DFT results

Hg3STe2 (P3m1), (11-20) surface, 8.9 Å film by HSE06+D3(BJ) (remark: doubtful: the cells may differ in a second way, such as a distortion that only some of them made, so their differences needn't come from the stated change) => theoretical band-gap energy 1.36 eV
Bi₄PO₄Cl (C2/m), (010) face, 7.8 Å thick film by GGA-PBE => theoretical band-gap energy 1.09 eV
GeSe₂, (110) film, thickness ~7 Å, O replacing the outermost Se atoms by DFT-LDA => theoretical band-gap energy 0.00 eV
Al₃GaP₄ (Pm) by GW (G0W0 from PBEsol) => theoretical band-gap energy 2.35 eV
Mo3WS8, sheet by optB86b-vdW => theoretical band-gap energy 1.69 eV
bronze-phase TiO₂ by LAK => theoretical band-gap energy 3.27 eV; vs expt.: band gap 3.0 eV (TiO2 (B), n-type)
PbSnSeS2, sheet by SCAN => theoretical band-gap energy 0.00 eV
BSbO₄ (I4₁/amd) by HSE06@PBE => theoretical band-gap energy 3.56 eV
VOBr (Pmmn), sheet, 2 layers by PBE+D3(BJ) => theoretical band-gap energy 0.00 eV
CuPt-ordered Ga₂PAs (R3m) by HSEsol => theoretical band-gap energy 1.83 eV; vs expt.: Ga2PAs (alloy, F-43m): band gap 2.0 eV (300 K)
SbO₂F (P4₂/mmc) by GGA-PBE => theoretical band-gap energy 0.00 eV
3R-WS₂ (R3m), sheet, 2-layer by PBE0 => theoretical band-gap energy 2.60 eV; vs expt.: WS2 (R3m): band gap 2.56 eV (film, 1 layer, UPS and inverse photoemission)